Hf4RuAg3 [P4/mmm, no. 123] was studied in r2SCAN-L, where its density of states within about 0.2 eV of the Fermi energy equals 0.921 states/eV per atom.

Within DFT-r2SCAN, CsCdAlP2 [C2/m, no. 12] is found to have a lattice constant a of 13.73 Å, a lattice parameter b of 4.146 Å, a length of lattice vector c of 10.11 Å, a calculated density of 3.905 g cm⁻³, a mean distance to the closest neighbouring atom of 2.691 Å and a lattice angle β of the conventional cell of 98.67 °.

LuCr2AlO6 [R3, no. 146] (at the lattice parameters of ScCr2AlO6) was studied in DFT-HSE06, where its magnetic moment equals 0.60 μB per atom.

MnCoCl3I [P1, no. 1] was studied in PBEsol+DMFT (remark: not the ground state), where its long-time d-shell moment in the paramagnet (maximum over sites) equals 4.838 μ_B and its largest instantaneous d-electron local moment equals 4.854 μ_B.

Within DFT-PBEsol, bcc Fe [Im-3m, no. 229] (spiral order, spins rotating in 120° steps) is found to have a density of states within about 0.4 eV of the Fermi energy of 1.260 states/eV per atom, a maximum local spin moment of 1.953 μ_B and an energy difference E − E(ferromagnetic start) of 135.5 meV per Fe atom. As measured, Fe (bcc, Im-3m) has an ordered moment of 2.22 μB (for Fe, polarised neutron diffraction).

Within DFT-HSE06, HfZr2Pt4Bi4 [I-42m, no. 121] (shear strain of +1.12% between the [100] and [001] directions) is found to have a theoretical band gap Eg of 0.63 eV.

Within DFT-PBEsol, MnF3 [C2/c, no. 15] (spin-parallel state) is found to have a lattice constant a of 9.340 Å, a lattice parameter b of 5.392 Å, a length of lattice vector c of 5.402 Å, a calculated density of 3.347 g cm⁻³ and a mean distance to the closest neighbouring atom of 1.910 Å. In experiments on MnF3 (monoclinic, VF3 type, C2/c), the density is 3.701 g/cm³ (powder, 291 K, X-ray diffraction).

Within HISS, Mn6Te5S [R3] (+0.8% uniaxial strain along [11-20]) is found to have a theoretical band gap Eg of 1.97 eV.

Ta3W2Mo3 [Imm2, no. 44] (ε_biax = -0.5% in the (010) plane) was studied in PET-MAD-S 1.6 (machine-learned potential), where its volume equals 16.5 A^3/atom.

Within LAK, La2PbTiO6 [R3] is found to have an E_f of -3.18 eV/atom.

Within DFT-r2SCAN, Sc3FeSe6 [R-3] is found to have a compression modulus of 65 GPa.

CsNa2PSe4 [I-42m, no. 121] was studied in DFT-r2SCAN, where its E_f equals -0.95 eV/atom.

Within MS-B86bl, Mg3MoN4 [Pmn2_1, no. 31] (ε_biax = +1.5% in the (010) plane, all other strains zero) is found to have a theoretical band gap Eg of 3.33 eV.

C2H6Zn [P2_1/c, no. 14] (external pressure of 8 GPa) was studied in HSE06+D3, where its lattice constant a equals 3.438 Å, its lattice parameter b equals 6.260 Å, its length of lattice vector c equals 6.543 Å, its calculated density equals 2.549 g cm⁻³, its mean distance to the closest neighbouring atom equals 1.179 Å and its distance from carbon to the closest atom in its first coordination shell equals 1.085 Å. Experiment gives C2H6Zn (P21/c) a = 7.457 Å (single crystal, 150 K, single-crystal X-ray diffraction, on the paper's own axes).

CaCuF6 [R-3, no. 148] was studied in DFT-r2SCAN (remark: doubtful: the average over energy may be far from the value at the Fermi level itself, and can even change the other way), where its density of states within about 0.2 eV of the Fermi energy equals 0.646 states/eV per atom.

Within HLE17, Ba2Ni3PdP8 [P-4m2, no. 115] is found to have a theoretical band gap Eg of 0.00 eV.